First-principles data

HgSeTeZn (P3m1), +1.5% biaxial strain in the (11-20) plane; PET-OMat-S (machine-learned potential) (remark: without LO-TO splitting); highest zone-center phonon frequency: 182 cm⁻¹
Ga4Te2SeS (P3m1); PBEsol+D3(BJ) (remark: without LO-TO splitting); highest zone-center phonon frequency: 309 cm⁻¹
PtS4Zr (P2/m), +1.6% biaxial strain in the (100) plane; PBE+D3(BJ) (remark: without LO-TO splitting); highest zone-center phonon frequency: 335 cm⁻¹
AlInNSb (P3m1), -1% uniaxial strain along [0001]; PBE (remark: without LO-TO splitting); highest zone-center phonon frequency: 653 cm⁻¹
Ba2O6PbSn (Fm-3m), -1% biaxial strain in the (001) plane; PBE (remark: without LO-TO splitting); highest zone-center phonon frequency: 687 cm⁻¹
Cs2F6FeTl (Fm-3m); LDA (remark: without LO-TO splitting); highest zone-center phonon frequency: 515 cm⁻¹
La2O6ScTi (P4/mmm); MACE-MPA-0 (machine-learned potential) (remark: without LO-TO splitting); highest zone-center phonon frequency: 673 cm⁻¹
MgZn (Pmma); CHGNet 0.3.0 (machine-learned potential) (remark: without LO-TO splitting); highest zone-center phonon frequency: 204 cm⁻¹
LuO4Ta (P-4m2); SevenNet-0 (machine-learned potential) (remark: without LO-TO splitting); highest zone-center phonon frequency: 678 cm⁻¹
beta-O2Sb, +3% uniaxial strain along [100]; PBE+D4 (remark: without LO-TO splitting); highest zone-center phonon frequency: 686 cm⁻¹
CoFe6MnNi2 (P4mm); MACE-MPA-0 (machine-learned potential) (remark: without LO-TO splitting); highest zone-center phonon frequency: 259 cm⁻¹
Cu4FeMn2Pt (Pmm2); MACE-MPA-0 (machine-learned potential) (remark: without LO-TO splitting); highest zone-center phonon frequency: 238 cm⁻¹
MoNa2O6Ti (R3); PET-OMAD-S (machine-learned potential) (remark: without LO-TO splitting); highest zone-center phonon frequency: 897 cm⁻¹
Co3Mn (Pm-3m), on the lattice of IrCo3; PET-OMat-S (machine-learned potential) (remark: without LO-TO splitting); highest zone-center phonon frequency: 253 cm⁻¹
GaInN2 (R3m); r2SCAN (remark: without LO-TO splitting); highest zone-center phonon frequency: 663 cm⁻¹
GeN2Zn (P3m1), +1.6% uniaxial strain along [11-20]; PET-OMAD-S (machine-learned potential) (remark: without LO-TO splitting); highest zone-center phonon frequency: 755 cm⁻¹ [measured: unstrained GeN2Zn (Pna21): highest zone-centre phonon 785.9 cm⁻¹ (single crystal, polarized micro-Raman)]
CGe7 (C2/m); PET-OMAD-S (machine-learned potential) (remark: without LO-TO splitting); highest zone-center phonon frequency: 554 cm⁻¹
RbNaBeF4 (P63); SevenNet-0 (machine-learned potential) (remark: without LO-TO splitting); highest zone-center phonon frequency: 823 cm⁻¹
S2Zr, 2D form, +3% biaxial strain in its plane; GFN1-xTB (tight binding) (remark: without LO-TO splitting); highest zone-center phonon frequency: 334 cm⁻¹
La2O6PbTi (R-3); MACE-MPA-0 (machine-learned potential) (remark: without LO-TO splitting); highest zone-center phonon frequency: 611 cm⁻¹
BaMg4Sb4Sr (P-3m1); PBE (remark: without LO-TO splitting); highest zone-center phonon frequency: 250 cm⁻¹
Hf2O8TiZr (Cmmm), +1.2% biaxial strain in the (010) plane; PBEsol (remark: without LO-TO splitting); highest zone-center phonon frequency: 776 cm⁻¹
AsB4N3 (P-43m); PBEsol (remark: without LO-TO splitting); highest zone-center phonon frequency: 1139 cm⁻¹
In3GaN3As (P3m1), +3% shear strain between [0001] and [11-20]; GFN1-xTB (tight binding) (remark: without LO-TO splitting); highest zone-center phonon frequency: 450 cm⁻¹